Calculated properties

Task: estimate the MACE-MPA-0 (machine-learned potential) result for Y₂Sc₂InGa₂N₇ in #44 (ε_biax = +1% in the (010) plane).
Answer: E(ε) − E(0) 2.449 meV per atom and average in-plane stress (tensile positive) 3.148 GPa

Task: estimate the PBE result for Tl2Ba2CuO6 in I4/mmm (+3% biaxial strain in the (100) plane).
Answer: D(E) averaged from about 0.4 eV below to about 0.4 eV above E_F 0.122 states/eV per atom, E(ε) − E(0) 10.77 meV per atom and average in-plane stress (tensile positive) 3.572 GPa

Task: estimate the optB88-vdW result for AgGaO₂ (silver gallate) in #166 (using the AgInO₂ cell parameters).
Answer: bulk modulus K 46 GPa
In the lab, AgGaO2 (delafossite, R-3m) shows a bulk modulus of 172 GPa (powder, high-pressure X-ray diffraction).

Q: What does PBEsol give for Cd₅SSe₄ in #160 (ε_biax = +3% in the (001) plane)?
A: The average volume per atom is 28.4 Å³/atom.

Q: What does EAM (force field) give for NiCuAl₅ in #160?
A: The C44 is 29.53 GPa, the Poisson's ratio (Voigt–Reuss–Hill average) is 0.329, the polycrystalline P-wave velocity is 5.542 km s⁻¹, the transverse sound velocity v_t of the polycrystalline aggregate is 2.798 km s⁻¹ and the Debye temperature from elastic constants is 376.4 K.

Task: estimate the HSE06@PBE result for a 2D sheet of Ge₃S₄Se₂.
Answer: calculated direct gap E_g,dir 0.756 eV

Task: estimate the PBE+D3(BJ) result for SrO (strontium monoxide) in #129 (remark: doubtful).
Answer: harmonic mean of the directional hole effective masses 1.466 m_0

Task: estimate the PET-OMAD-S (machine-learned potential) result for NbMo2 in P-3m1.
Answer: min. optical phonon freq. at Γ (imag. as negative) 189.4 cm^-1

Task: estimate the PET-MAD-S 1.6 (machine-learned potential) result for Cd2SSe in Pmn21.
Answer: min. optical phonon freq. at Γ (imag. as negative) 38.63 cm^-1

Q: What does LDA give for NbWO₅ in #38 (+2.4% biaxial (001) strain at constant perpendicular cell length)?
A: The D(E) averaged from about 0.2 eV below to about 0.2 eV above E_F is 0.485 states/eV per atom.

Task: estimate the rVV10 result for BN in P-6m2.
Answer: min. optical phonon freq. at Γ (imag. as negative) 50.33 cm^-1

Task: estimate the PBE result for MgO (magnesium monoxide) in #225.
Answer: CBM effective mass 0.34 m_0

Task: estimate the MACE-MPA-0 (machine-learned potential) result for KScZr₂O₆ in #38.
Answer: bulk modulus K 121 GPa

Task: estimate the PBEsol result for CSi₃ in #6.
Answer: D(E) averaged from about 0.4 eV below to about 0.4 eV above E_F 0.188 states/eV per atom

Q: What does PBE give for LiCu3Si2 in P-3m1?
A: The calculated VBM–CBM gap is 0.00 eV.

Task: estimate the HSE06@PBE result for Ba₂ZnTeO₆ in #225.
Answer: calculated direct gap E_g,dir 2.373 eV

Q: What does LDA give for AlB₂N₃ in #8 (ε_biax = +1.2% in the (001) plane)?
A: The harmonic mean of the directional hole effective masses is 1.035 m_0, the E(ε) − E(0) is 5.067 meV per atom and the average in-plane stress (tensile positive) is 7.879 GPa.

Task: estimate the vdW-DF result for La₂YTi₃O₉ in #164.
Answer: calculated VBM–CBM gap 0.00 eV

Q: What does PET-OMAD-S (machine-learned potential) give for Sc₃Ga₂N₅ in #12?
A: The min. optical phonon freq. at Γ (imag. as negative) is 108.3 cm^-1.

Task: estimate the HSE06@PBE result for MgCd₅O₆ in #8.
Answer: calculated VBM–CBM gap 1.36 eV

Q: What does PBE give for Gd₂CuO₄ (gadolinium copper oxide) in #139 (under uniaxial strain of -1.5% in the [001] direction, other dimensions fixed)?
A: The max. atomic spin moment m_s is 6.767 Bohr magnetons, the E(ε) − E(0) is 2.401 meV per atom and the σ (uniaxial, tension positive) is -3.530 GPa.

Task: estimate the HSEsol result for Cr₄OTe₃Cl₄ in #25.
Answer: calculated VBM–CBM gap 0.00 eV

Q: What does PBE give for SnHfO₄ in #14?
A: The formation enthalpy is -2.57 eV per atom.

Q: What does PBE give for HgZnS₂ in #156?
A: The crystal density is 5.841 g/cc, the mean distance to the closest neighbouring atom is 2.439 Å, the lattice parameter a is 4.026 Å, the c-axis lattice parameter is 20.06 Å and the S-site bond length averaged over the 4 nearest neighbours is 2.484 Å.